According to rev-vdW-DF2, Zr3S5Se (Cm) (on the lattice of Sn3S5Se) has a theoretical band gap E<sub>g</sub> of 0.78 eV.
According to HSE12, rock-salt CaO (Fm-3m) has a theoretical band gap E<sub>g</sub> of 5.82 eV. Measurements on CaO (Fm-3m) find a band gap of 6.9 eV (direct, from optical data).
According to HSE06+D3, I3 Sc1 (#148) (under biaxial strain of +3% in the (0001) plane) has a theoretical band gap E<sub>g</sub> of 3.30 eV.
At the GGA-PBEsol level, Sn4GeSi3 (Cm) shows a theoretical band gap E<sub>g</sub> of 0.18 eV.
According to HSEsol, Bi2 O6 Pb1 Ti1 (#146) has a theoretical band gap E<sub>g</sub> of 2.94 eV.
At the rev-vdW-DF2 level, La1 Ru2 Si2 Y1 (#99) shows a theoretical band gap E<sub>g</sub> of 0.00 eV.
According to HSE, Cu1 La1 Zn2 (#160) has a theoretical band gap E<sub>g</sub> of 0.00 eV.
At the SCAN0 level, Bi1 Br6 Cs1 Li2 (#148) shows a theoretical band gap E<sub>g</sub> of 5.09 eV.
At the DD-r²SCANH level, O3 Sr1 (#41) (fixed CaO<sub>3</sub> cell) shows a theoretical band gap E<sub>g</sub> of 6.44 eV.
According to HSE, Gd1 O1 Si1 (#12) (-2% uniaxial deformation along [11-20]) has a theoretical band gap E<sub>g</sub> of 1.07 eV.
According to r²SCAN, Co2 Cu1 Nb1 (#225) (under biaxial strain of -0.75% in the (001) plane) has a theoretical band gap E<sub>g</sub> of 0.00 eV.
At the PBEsol+DMFT level, Nb3 O8 W1 (#221) shows a theoretical band gap E<sub>g</sub> of 0.00 eV.
At the HSE level, Bi1 Cu2 Li1 S4 (#121) (under biaxial strain of -0.75% in the (001) plane) (remark: doubtful) shows a theoretical band gap E<sub>g</sub> of 0.25 eV.
According to HISS, Cd1 H5 Rb3 (#140) has a theoretical band gap E<sub>g</sub> of 4.57 eV.
At the SCAN+rVV10 level, As1 Bi1 Sr3 (#59) shows a theoretical band gap E<sub>g</sub> of 1.00 eV.
At the HSEsol level, Ga1 Pt7 (#225) (fixed Rh<sub>7</sub>Ga cell) shows a theoretical band gap E<sub>g</sub> of 0.00 eV.
At the GGA-PBEsol level, Co2 Mg1 P2 (#139) shows a theoretical band gap E<sub>g</sub> of 0.00 eV.
At the PBE0 level, Cl1 I1 Li2 (#122) (+3% biaxial strain in (001), no Poisson relaxation) shows a theoretical band gap E<sub>g</sub> of 6.02 eV.
At the rSCAN level, Al4P3As (P-4m2) (+2% biaxial strain in the (001) plane, other dimensions held) shows a theoretical band gap E<sub>g</sub> of 1.81 eV.
According to BLYP, Mg1 S2 (#205) has a theoretical band gap E<sub>g</sub> of 2.40 eV.
At the HSE level, C2 Hf1 Ta1 (#160) shows a theoretical band gap E<sub>g</sub> of 0.00 eV.
According to LDA (VWN), Ge3 Si1 Ti2 (#5) has a theoretical band gap E<sub>g</sub> of 0.00 eV.
According to GGA-PBEsol, O5 Ta2 (#59) (under biaxial strain of +1.5% in the (001) plane) has a theoretical band gap E<sub>g</sub> of 2.14 eV. Experiment gives unstrained O5 Ta2 (phase not stated) a band gap of 3.85 eV (crystalline).
At the evGW@r²SCAN level, wurtzite BP (#186) (+3% uniaxial deformation along [11-20]) shows a theoretical band gap E<sub>g</sub> of 1.53 eV. When unstrained BP (F-43m) is measured, the band gap is 2.0 eV (298 K).
According to optB88-vdW, Co2 Ge2 Zr1 (#139) (under biaxial strain of -0.8% in the (110) plane) has a theoretical band gap E<sub>g</sub> of 0.00 eV.
At the GGA-PBEsol level, γ-TaNO (+2.4% biaxial strain in (100), no Poisson relaxation) shows a theoretical band gap E<sub>g</sub> of 1.98 eV. Experiment gives unstrained TaNO (C2/m) an optical gap of 2.15 eV (roughly, at an unstated temperature).
At the DFT-LDA level, Cd2 S1 Se4 Te1 Zn4 (#1) shows a theoretical band gap E<sub>g</sub> of 0.87 eV.
According to HSE, NiGa2S4 (C2/m) has a theoretical band gap E<sub>g</sub> of 1.79 eV. Measurements on NiGa2S4 (trigonal layered, P-3m1) find an optical gap of 1.5 eV (single crystal, reflectance with Kramers-Kronig analysis).
At the B1WC level, γ-Ca<sub>2</sub>SiO<sub>4</sub> (#62) shows a theoretical band gap E<sub>g</sub> of 5.76 eV.
According to HSE, alpha-Ge<sub>3</sub>N<sub>4</sub> (-1.2% uniaxial deformation along [11-20]) has a theoretical band gap E<sub>g</sub> of 3.89 eV.
At the TM level, Rb2SrCd2S4 (C2/m) (+1% biaxial strain in the (001) plane) shows a theoretical band gap E<sub>g</sub> of 1.75 eV.
At the r²SCAN+D3(BJ) level, Ga1 N1 Sr1 (#129) (-3% uniaxial deformation along [100]) shows a theoretical band gap E<sub>g</sub> of 0.00 eV.